r²SCAN run on AgTaS3 (space group Cmcm), (110) surface plane, 9.7 Å film finished: mean nearest-neighbor separation = 2.433 Å, film thickness measured between the outermost atomic centers = 9.440 Å, smallest interatomic separation = 2.286 Å
LDA run on Zn2STe (space group R3m), (11-20) surface plane, 8.1 Å film finished: CBM depth below vacuum = 3.62 eV
GGA-PBEsol run on Co3O4 (space group Fd-3m) finished: largest atomic spin magnetic moment = 2.006 μB [expt.: ordered moment 3.26 μB (for Co²⁺ on the tetrahedral site, at 4.2 K, by neutron diffraction)]
r²SCAN run on Zr4CuAuSe8 (space group F-43m) (remark: doubtful: it includes the strain energy of another functional's geometry) finished: formation energy per atom = -1.24 eV atom⁻¹
GGA-PBE run on Cs6O2ICl (space group P-6m2) (remark: doubtful) finished: hole effective mass (harmonic mean over directions) = 3.504 mₑ
GGA-PBEsol run on B2 CoAl (space group Pm-3m), (110) surface plane, 7.9 Å film (remark: doubtful: it includes the strain energy of another functional's geometry) finished: specific surface energy = 2.41 J/m^2
GGA-PBE run on Pt5AgCu3Al3 (space group P2/m), neutral copper-site vacancy (next to 4 Al and 8 Pt), 24-atom cell, from the pure elements (remark: doubtful: it includes the strain energy of another functional's geometry) finished: formation energy = 0.88 eV
GGA-PBE run on BiSbTe3 (space group P2/m) (remark: doubtful: it includes the strain energy of another functional's geometry) finished: formation energy per atom = -0.16 eV atom⁻¹
revPBE run on theta-Al2O3 (space group C2/m), neutral Li interstitial, 30-atom cell, Al-rich (remark: doubtful: it includes the strain energy of another functional's geometry) finished: formation energy = 3.43 eV
r²SCAN run on ZnCr2O4 (space group I4_1/amd), neutral chromium-site vacancy, 28-atom cell, from the pure elements (remark: doubtful) finished: formation energy = 6.72 eV
WC run on zinc-blende GaBi, (110) surface plane, 4.6 Å film finished: specific surface energy = 0.37 J/m^2
optB88-vdW run on SnBiSbTe4, two-dimensional (2D) nanosheet finished: calculated band gap = 0.68 eV
GGA-PBE run on NaYO2 (space group R-3m), (11-20) surface, 6.8 Å film finished: specific surface energy = 1.31 J/m^2
GGA-PBE run on TiN (space group P-6m2), (11-20) surface plane, 10.1 Å film finished: WF = 3.50 eV [expt.: TiN (Fm-3m): work function 3.74 eV]
PBE0@PBE run on beta-Si3N4 (space group P6_3/m), carbon-for-nitrogen substitution (site 1 of 2), 1 in 24 finished: calculated gap between the highest occupied and lowest unoccupied levels = 2.989 eV, total spin moment ms of the cell = 1 μB, largest atomic spin magnetic moment = 0.227 μB
GGA-PBEsol run on SnSi5C6 (space group P3m1), P substituting for C (site 2 of 6), 1 in 24 finished: energy of substitution = 1.74 eV
GGA-PBE run on MnBi (space group P6_3/mmc), (10-10) surface plane, 7.5 Å film finished: N(E) within ~0.2 eV of EF = 0.498 states/eV per atom, spin polarization P close to the Fermi level = -15.59 %, largest atomic spin magnetic moment = 3.659 μB
GGA-PBEsol run on ZrOsP (space group P31m) (remark: doubtful: the average over energy may be far from the value at the Fermi level itself, and can even change the other way) finished: N(E) within ~0.4 eV of EF = 0.470 states/eV per atom
r²SCAN run on AgPb (space group Pm-3m), (110) surface plane, 15.5 Å film finished: N(E) within ~0.2 eV of EF = 0.451 states/eV per atom
MACE-MPA-0 (machine-learned potential) run on InAlPSb (space group P-4m2), neutral antisite phosphorus on the antimony sublattice, 32-atom cell, from the pure elements finished: formation energy = -0.58 eV
GGA-PBEsol run on FeNiB2 (space group P2_1/m) finished: formation energy per atom = -0.42 eV atom⁻¹
PBE+D3(BJ) run on InGaS2 (space group P-6m2), neutral gallium-site vacancy, 32-atom cell finished: mean outward displacement of first-shell atoms from the defect site = 0.106 Å, greatest distance moved by any host atom = 1.021 Å
GGA-PBE run on MoN (space group P63/mmc) finished: N(E) within ~0.4 eV of EF = 0.405 states/eV per atom
LDA run on Ni3Sn2Sb2 (space group C2/m), (001) surface plane, 5.0 Å film finished: N(E) within ~0.2 eV of EF = 0.587 states/eV per atom